Simulation summary

La2MgSnO6 [Fm-3m] (at 10 GPa) was studied in hybrid DFT (HSE06), where its computed smallest direct gap equals 4.499 eV. Within DFT (PBE), HfTa3Si4 [Pmm2] (at 10 GPa) is found to have an a-axis length of 3.240 Å, a b-axis length of 8.022 Å, a c-axis length of 4.815 Å, a calculated density of 11.06 g/cm^3, a nearest-neighbor distance averaged over all atoms of 2.640 Å and a d<sub>min</sub>(Hf–first shell) of 2.686 Å. In<sub>4</sub>PAs<sub>2</sub>Sb [Pm, monoclinic] (under biaxial strain of -1.5% in the (001) plane) was studied in DFT (PBEsol), where its mean atomic volume equals 28.4 Å³ per atom. Within PET-OMat-S (machine-learned potential), Pb6OTe5 [C2/m] (+2.4% biaxial strain in the (001) plane, other dimensions held) is found to have a strain energy of 5.233 meV atom⁻¹ and an avg. in-plane stress (+ = tension) of 0.958 GPa. Mg<sub>2</sub>CdCaO<sub>4</sub> (magnesium cadmium calcium oxide) [Cm, monoclinic] was studied in DFT (r2SCAN), where its computed electronic band gap equals 2.29 eV. Bi<sub>2</sub>MoN<sub>2</sub>O<sub>2</sub> [P-6m2, hexagonal] (at 2.5 gigapascals) was studied in PW91, where its near-Fermi-level density of states (DOS, window half-width ≈ 0.2 eV) equals 0.435 states/eV per atom. Within HSE06@PBE, a two-dimensional structure of In<sub>3</sub>AlGa<sub>2</sub>Se<sub>6</sub> (indium aluminum gallium selenide) (+2.4% equibiaxial in-plane strain) (remark: doubtful) is found to have a conduction band minimum below the vacuum level of 4.33 eV. Within DFT (PBEsol), ScTaGa<sub>2</sub>As<sub>2</sub> (scandium tantalum gallium arsenide) [F222, orthorhombic] (under biaxial strain of +0.5% in the (100) plane) is found to have a longest Ta–neighbour distance in the first coordination sphere of 2.932 Å and an ε<sub>⊥</sub> (normal to the (100) plane) of -0.300 %. GaAlAsSb [R3m, rhombohedral] (at 1 gigapascals) was studied in DFT (PBE), where its computed electronic band gap equals 0.32 eV. Within Tersoff (force field), Ge<sub>7</sub>Si<sub>9</sub> [Pm, monoclinic] (under biaxial strain of +2.4% in the (010) plane) is found to have a mean atomic volume of 21.9 Å³ per atom. Within DFT-LDA, BaAg2PAs [I4mm] is found to have a near-Fermi-level density of states (DOS, window half-width ≈ 0.2 eV) of 0.359 states/eV per atom. Within DFT (PBEsol), rutile NiF2 [P42/mnm] is found to have an a-axis length of 4.629 Å, a c-axis length of 3.040 Å, a calculated density of 4.930 g/cm^3 and a nearest-neighbor distance averaged over all atoms of 1.981 Å. In the lab, NiF2 (P42/mnm) shows a = 4.65, c = 3.084 Å (diffraction) and a density of 4.7 g/cm³ (298 K). Within MS2, cubic strontium nickel tungstate [Fm-3m, cubic] is found to have a largest single-site spin moment (m<sub>max</sub>) of 1.694 μB. When Sr2NiWO6 (tetragonal B-site ordered double perovskite, I4/m) is measured, the ordered moment is 1.9 μB (for Ni, 1.5 K, neutron powder diffraction). Within DFT (r2SCAN), a two-dimensional structure of titanium(IV) sulfide (TiS<sub>2</sub>) is found to have a mean in-plane stiffness (2D Young's modulus) of 84.16 N/m. Within BLYP, CrNiTe2 [R3m] (remark: doubtful) is found to have a magnetization M of 0.66 Bohr magnetons per atom. Within GLLB-SC, scandium tantalate (ScTaO<sub>4</sub>) [P-4m2, tetragonal] (at 2.5 gigapascals) is found to have a computed smallest direct gap of 5.188 eV. cobalt blue (CoAl<sub>2</sub>O<sub>4</sub>) (under biaxial strain of +3.6% in the (001) plane, other dimensions fixed) was studied in DFT (PBE), where its magnetization M equals 0.00 Bohr magnetons per atom. Within AM05, TiSnS<sub>4</sub> (titanium tin sulfide) [Imma, orthorhombic] (under +5.4% shear between [010] and [001]) is found to have a strain energy of 6.172 meV atom⁻¹ and a tangential stress of 1.682 GPa. Within DFT (PBE), LaYLu2O6 [Pm] (+2% uniaxial strain along [100]) is found to have a m<sub>e</sub>* of 0.55 m₀. Within DFT (PBE), SnGeSi<sub>6</sub> [R3m, rhombohedral] (under biaxial strain of +1.2% in the (0001) plane) is found to have a computed smallest direct gap of 0.271 eV. Within GFN1-xTB (tight binding), Ga<sub>8</sub>P<sub>5</sub>As<sub>3</sub> [Pm, monoclinic] is found to have a bulk modulus K of 64 GPa. zinc gallium selenide (ZnGa<sub>2</sub>Se<sub>4</sub>) [Ama2, orthorhombic] (under biaxial strain of +1% in the (001) plane, other dimensions fixed) was studied in DFT (PBEsol), where its computed smallest direct gap equals 0.744 eV. In the lab, unstrained ZnGa2Se4 (defective stannite, I-42m) shows a band gap of 2.32 eV (single crystal, 298 K, optical absorption). Within SCAN, Cd<sub>4</sub>SSe<sub>2</sub>Te [Pm, monoclinic] (under biaxial strain of +2% in the (001) plane) is found to have a mean atomic volume of 29.7 Å³ per atom. Within Tersoff (force field), a two-dimensional structure of boron nitride (BN) (+0.8% equibiaxial in-plane strain) is found to have a strain energy of 3.834 meV atom⁻¹ and a mean normal membrane stress (tension positive) of 2.788 N/m. Rh<sub>5</sub>Ga<sub>2</sub>As (rhodium gallium arsenide) [Pbam, orthorhombic] (under biaxial strain of +1.5% in the (100) plane) was studied in DFT (PBEsol), where its longest Ga–neighbour distance in the first coordination sphere equals 2.895 Å and its ε<sub>⊥</sub> (normal to the (100) plane) equals -1.746 %. Within DFT-LDA, intermetallic In<sub>3</sub>Ga [Cmmm, orthorhombic] (at 2 gigapascals) (remark: without LO-TO splitting) is found to have a highest optical phonon frequency at Γ of 138 cm^-1. SrFe<sub>2</sub>TiO<sub>6</sub> (strontium iron titanium oxide) [R32, rhombohedral] was studied in BLYP (remark: not the ground state), where its near-Fermi-level density of states (DOS, window half-width ≈ 0.2 eV) equals 0.547 states/eV per atom, its spin polarization near E<sub>F</sub> equals -46.04 % and its largest single-site spin moment (m<sub>max</sub>) equals 3.241 μB. Within DFT (PBEsol), α-cesium lead trichloride (under biaxial strain of +1.6% in the (111) plane, other dimensions fixed) is found to have a computed smallest direct gap of 1.922 eV. Within SevenNet-0 (machine-learned potential), InGaO<sub>3</sub> (indium gallium oxide) [Cm, monoclinic] is found to have a formation energy from the elements of -1.61 eV per atom. Within HSE06@PBE, NaAuC<sub>2</sub>N<sub>2</sub> [R-3, rhombohedral] is found to have a computed smallest direct gap of 2.059 eV. intermetallic MnAu [Pm-3m, cubic] (using the MnZn cell parameters) was studied in DFT (r2SCAN), where its magnetization M equals 2.09 Bohr magnetons per atom. Within PET-OMat-S (machine-learned potential), NdNi2Si2 [I4/mmm] is found to have a mean atomic volume of 15.8 Å³ per atom. Experimentally, NdNi2Si2 (I4/mmm) has a volume of 15.47 Å³/atom (diffraction).